Simulation summary

CLaSSc (space group R3m) (cell parameters taken from YScCS) was studied in PBEsol, where its density of states within about 0.2 eV of the Fermi energy equals 0.302 states/eV per atom and its ⟨v_F⟩ equals 1.738 10⁵ m/s.

CGeSi2 (space group Pmm2) (-2.25% axial strain in the [010] direction) was studied in optPBE-vdW, where its density of states within about 0.2 eV of the Fermi energy equals 0.070 states/eV per atom and its uniaxial stress (tension positive) equals -4.304 GPa.

Within MS1, Nb6NiPt (space group Pm-3) is found to have a density of states within about 0.2 eV of the Fermi energy of 1.085 states/eV per atom.

Within r2SCAN+rVV10, Au2Nb3 (space group I4/mmm) is found to have a density of states within about 0.2 eV of the Fermi energy of 0.649 states/eV per atom.

Within mBEEF, Ga2ScZn4Zr (space group P-6m2) is found to have a density of states within about 0.2 eV of the Fermi energy of 0.489 states/eV per atom.

Within TPSS, CrB-type calcium monosilicide is found to have a density of states within about 0.2 eV of the Fermi energy of 0.463 states/eV per atom and a ⟨v_F⟩ of 3.750 10⁵ m/s.

Within HSE06, AgRh (space group P-3m1) is found to have a density of states within about 0.2 eV of the Fermi energy of 0.629 states/eV per atom and a ⟨v_F⟩ of 5.506 10⁵ m/s.

Within HSE03+SOC, BaCa (space group P-3m1) is found to have a density of states within about 0.2 eV of the Fermi energy of 1.282 states/eV per atom.

fcc iridium (space group Fm-3m) (biaxially strained by -1.6% in the (111) plane) was studied in LDA, where its density of states within about 0.2 eV of the Fermi energy equals 0.900 states/eV per atom, its ⟨v_F⟩ equals 7.959 10⁵ m/s, its Drude plasma energy ħω_p averaged over directions equals 10.89 eV, its Drude ħω_p (ab-plane component) equals 10.87 eV, its intraband plasma energy for polarisation parallel to the c axis equals 10.92 eV and its directionally averaged resistivity–mean free path product equals 3.638 10⁻¹⁶ Ω m². Measurements on Ir (Fm-3m) find a product of resistivity and mean free path of 3.8 10⁻¹⁶ Ω m² (film, 295 K, by Fuchs' model, Fuchs-Sondheimer fit of resistivity against thickness).

CN2Nb2Zr (space group I4mm) was studied in PBEsol, where its density of states within about 0.2 eV of the Fermi energy equals 0.342 states/eV per atom, its isotropic shear modulus μ (Hill approximation) equals 162.5 GPa, its Young's modulus E in the Hill approximation equals 410.8 GPa, its elastic stiffness c11 equals 527.8 GPa, its elastic stiffness c12 equals 291.3 GPa and its elastic stiffness c13 equals 121.2 GPa.

Within HSE06, SiV5 (space group Cmmm) is found to have a density of states within about 0.2 eV of the Fermi energy of 0.503 states/eV per atom.

Within vdW-DF3-opt1, Ag5Hf (space group P4/mmm) is found to have a density of states within about 0.2 eV of the Fermi energy of 0.524 states/eV per atom.

SSe3Te2Zr3 (space group P3m1) was studied in r2SCAN+rVV10, where its density of states within about 0.2 eV of the Fermi energy equals 0.174 states/eV per atom.

Within SCAN+rVV10, CuSb2 (space group Pnnm) is found to have a density of states within about 0.2 eV of the Fermi energy of 0.442 states/eV per atom.

Within WC, YAg2Zn2 (space group I4/mmm) (+2.4% biaxial strain in the (110) plane) is found to have a density of states within about 0.2 eV of the Fermi energy of 0.536 states/eV per atom, a strain energy E_s of 11.69 meV/atom and an avg. in-plane stress (+ = tension) of 4.051 GPa.

Within PBEsol+SOC, CoW3 (space group Pm-3n) is found to have a density of states within about 0.2 eV of the Fermi energy of 1.191 states/eV per atom, a maximum site-projected spin moment of 0.873 μ_B and a largest orbital moment magnitude on any atom of 0.136 μ_B.

Within HISS, Rh3Al5 (space group Fmm2) is found to have a density of states within about 0.2 eV of the Fermi energy of 0.306 states/eV per atom.

B3Nb (space group R-3m) was studied in WC, where its density of states within about 0.2 eV of the Fermi energy equals 0.416 states/eV per atom.

Within MS0, CHf3N3Nb (space group Pmmm) is found to have a density of states within about 0.2 eV of the Fermi energy of 0.287 states/eV per atom.

Within r2SCAN+SOC, Al3InLa (space group I4mm) is found to have a density of states within about 0.2 eV of the Fermi energy of 0.502 states/eV per atom.

Within HSE06, AlInMn (space group P42/mmc) (remark: not the ground state) is found to have a density of states within about 0.2 eV of the Fermi energy of 0.420 states/eV per atom, an electron spin polarization in an energy window around E_F of -12.49 % and a maximum site-projected spin moment of 3.969 μ_B.

Within r2SCAN+SOC, nickel germanide (space group P213) (remark: doubtful: the average over energy may be far from the value at the Fermi level itself, and can even change the other way) is found to have a density of states within about 0.2 eV of the Fermi energy of 0.381 states/eV per atom.

Within r2SCAN+rVV10, Ni5Ta (space group Cmmm) (biaxially strained by -1.5% in the (001) plane) is found to have a density of states within about 0.2 eV of the Fermi energy of 0.774 states/eV per atom, a strain energy E_s of 5.252 meV/atom and an avg. in-plane stress (+ = tension) of -4.971 GPa.

Within HSE12s, Al2Si (space group P4/nmm) (on the lattice of Mg2Si) is found to have a density of states within about 0.2 eV of the Fermi energy of 0.414 states/eV per atom.